Q: What does r²SCAN+rVV10 give for Heusler TiAlRu$_{2}$ in Fm$\bar{3}$m (remark: doubtful)?
A: The density of states within about 0.4 eV of the Fermi level is 0.713 states/eV per atom.

Task: estimate the mBJ result for As2 Ga3 In3 P1 Sb3 in Pm.
Answer: mean electron effective mass 0.06 m_e

Task: estimate the r²SCAN result for the (110) surface of Cl1 Cs1 F1 Rb1 in P4mm (6.3 Å thick layer).
Answer: electron affinity 0.69 eV

Task: estimate the PBE result for Fe1 Ga1 O3 in R32 (remark: not the ground state).
Answer: largest spin moment on one atom 4.032 μB
Experimentally, Fe1 Ga1 O3 (Pna21) has an ordered moment of 4.5 μB (for Fe, Fe2 site).

Task: estimate the HSE06 result for the (11-20) surface of CdHgSe2 in P3m1 (4.4 Å film).
Answer: ionization energy 6.27 eV

Task: estimate the PBE+D3(BJ) result for the Nb$_{Sn}$ defect in S4 Sn1 Ti1 in P2/m (1-in-4 replacement).
Answer: substitution energy -2.01 eV

Q: What does PBEsol give for Ge1 Si7 in Pmm2?
A: The lattice constant a is 3.861 Å, the lattice constant b is 7.721 Å and the lattice constant c is 5.460 Å.

Q: What does PBE+D3(BJ) give for MoTe2 in P21/m?
A: The lattice constant a is 6.333 Å, the lattice constant b is 3.460 Å, the lattice constant c is 13.20 Å, the density is 8.085 g/cm³, the mean distance to the nearest neighbour is 2.722 Å and the β of the conventional cell is 94.20 °.
In the lab, it shows a = 6.327, b = 3.475 Å (1T' monoclinic, XRD, on the paper's own axes) and a density of 7.67 g/cm³ (β, monoclinic).

Task: estimate the PBE result for Cr1 Si4 W1 in C2/m (remark: doubtful: it includes the strain energy of another functional's geometry).
Answer: formation energy -0.27 eV/atom

Q: What does WC give for the (100) surface of Ga3 In2 Sb5 in Imm2 (6.7 Å thick layer)?
A: The ionization energy is 4.59 eV.

Task: estimate the MACE-MPA-0 (machine-learned potential) result for O1 Sb1 in Pm$\bar{3}$m.
Answer: volume 17.0 Å³/atom

Task: estimate the PBEsol result for the (110) surface of W in Im-3m (17.9 Å film).
Answer: mean distance to the nearest neighbour 2.698 Å, distance between the film's outermost nuclei 15.46 Å and shortest distance between two atoms 2.666 Å

Q: What does vdW-DF-C09 give for MgAgAs-type LuAuSn (remark: doubtful: it includes the strain energy of another functional's geometry)?
A: The formation energy is -0.76 eV/atom.

Q: What does rigid-ion Morse (force field) give for the (110) surface of anatase TiO$_{2}$ (4.0 Å thick layer)?
A: The surface energy is 2.23 J/m2.
In the lab, TiO2 (anatase, I41/amd) shows a mean surface energy of 0.7 J/m².

Task: estimate the MACE-MPA-0+D3(BJ) (machine-learned potential) result for Ba2 O6 Ti1 Zr1 in P4mm.
Answer: formation energy -3.39 eV/atom

Task: estimate the LDA result for the Pb$_{Tl}$ defect in F6 P1 Tl1 in R$\bar{3}$m (biaxially strained by -1% in the ordered crystal's own (0001) plane, 1 out of 4) (remark: doubtful: it includes the strain energy of another functional's geometry).
Answer: substitution energy 2.40 eV

Task: estimate the PBE result for the (100) surface of Ge1 O4 Si1 in Cmmm (15.3 Å thick layer).
Answer: electron affinity 5.41 eV

Q: What does PBEsol give for a sheet of SnGeSe2 in Pmc21 (1 layer) (remark: doubtful)?
A: The electron affinity is 3.81 eV.

Q: What does PBEsol give for a neutral Mn vacancy in MnCoB2 in I-4m2 (32-atom cell, from the pure elements)?
A: The formation energy is 2.64 eV.

Task: estimate the RPBE result for the (11-20) surface of ZrNbBSi in R3m (6.8 Å film).
Answer: work function 3.90 eV

Task: estimate the SCAN result for the Cl$_{Br}$ defect (13-fold site) in Br2 C1 O3 Pb2 in P4/mbm (1-in-8 replacement) (remark: doubtful: it includes the strain energy of another functional's geometry).
Answer: substitution energy -0.28 eV

Task: estimate the PBE result for the (010) surface of Mg1 O2 Zn1 in Cmmm (11.8 Å thick layer).
Answer: computed band gap 0.00 eV
When Mg0.5Zn0.5O (alloy) is measured, the band gap is 4.5 eV (film, metastable solid solution).

Q: What does r²SCAN give for the v$_{Rh}^{0}$ defect in spinel MnRh$_{2}$O$_{4}$ (28-atom host supercell, chemical potentials taken from the elemental phases) (remark: doubtful)?
A: The formation energy is 1.66 eV.

Q: What does HSE06@PBE give for a slab cut parallel to the (11$\bar{2}$0) plane of C2 K2 Pt1 (roughly 10 angstroms thick, using the ordered phase's crystallographic axes, outermost potassium atoms replaced by sodium)?
A: The ionization energy is 3.84 eV.

Q: What does HSE06@PBE give for GaAlAsSb in R3m?
A: The computed smallest direct gap is 0.822 eV.

Q: What does WC give for the (010) surface of O4 Si1 Sn1 in Cmmm (6.4 Å thick layer)?
A: The ionization energy is 7.64 eV.

Q: What does PBEsol give for the (110) surface of Ge1 O4 Zn2 in I$\bar{4}$2d (7.6 Å thick layer)?
A: The electron affinity is 5.25 eV.

Q: What does PBEsol give for As1 K1 Mn1 in P4/nmm?
A: The lattice constant a is 4.176 Å and the lattice constant c is 8.009 Å.
When it is measured, a = 4.391, c = 7.791 Å (neutron powder diffraction).

Task: estimate the SevenNet-l3i5 (machine-learned potential) result for the P$_{O}$ defect (site 1 of 2) in Al1 Ga1 O3 in R32 (1-in-24 replacement).
Answer: substitution energy 7.24 eV

Task: estimate the r²SCAN+D3(BJ) result for the (100) surface of In2 S2 Se1 in C2 (4.9 Å thick layer).
Answer: ionization energy 6.28 eV

Task: estimate the r²SCAN+rVV10 result for the (110) surface of Fe1 Nb1 Sb1 in F$\bar{4}$3m (16.8 Å thick layer) (remark: doubtful).
Answer: surface energy 2.39 J/m2

Task: estimate the PET-OMat-S (machine-learned potential) result for Al1 Ga1 In1 N3 in P2$_{1}$.
Answer: lowest optical phonon at the zone centre (negative if imaginary) 119.2 cm⁻¹